{"compound": "beta-Si3N4", "space_group": "P63/m", "system": "+1% uniaxial strain along [0001]", "method": "PBEsol+D3(BJ)", "calculated lowest direct band-gap energy E_dir [eV]": 4.132, "experimental value": "unstrained Si3N4 (cubic spinel, Fd-3m): band gap = 4.8 eV (powder, soft X-ray absorption and emission spectroscopy)"}
{"compound": "Sr2ZrPbO6", "space_group": "#225", "method": "DFT (PBE)", "calculated lowest direct band-gap energy E_dir [eV]": 2.853}
{"compound": "Mg2ZnO3", "space_group": "#164", "method": "HSE06@PBE", "calculated lowest direct band-gap energy E_dir [eV]": 5.111}
{"compound": "Zn2GeTe3", "space_group": "#156", "method": "HSE06@PBE", "calculated lowest direct band-gap energy E_dir [eV]": 1.735}